compound  space group  system  measured  functional  volume per atom [Å3/atom]
S  P3121  -  S (Fddd): volume 26.15 Å³/atom (293 K, diffraction)  PBE+D3(BJ)  24
MoSi2-type Al2Os  -  biaxially strained by +1.6% in the (001) plane  -  PET-OMAD-S (machine-learned potential)  14
C3Si  P-4m2, tetragonal  biaxially strained by +3% in the (001) plane  -  PET-MAD-S 1.6+D3(BJ) (machine-learned potential)  8
AsBaNi2P  I4mm, tetragonal  -  -  GGA-PBEsol  19
Li2NbO6Ta  C2, monoclinic  -  -  MACE-MPA-0 (machine-learned potential)  13
CrSe2V  C2/m, monoclinic  biaxially strained by +1% in the (001) plane  -  GGA-PBE  18
Cl4K2Pd  P4/mmm, tetragonal  biaxially strained by +0.75% in the (001) plane  unstrained Cl4K2Pd (P4/mmm): volume 28.77 Å³/atom (diffraction)  SCAN  29
AgLaO2  R-3m, rhombohedral  -  -  PET-OMAD-S (machine-learned potential)  19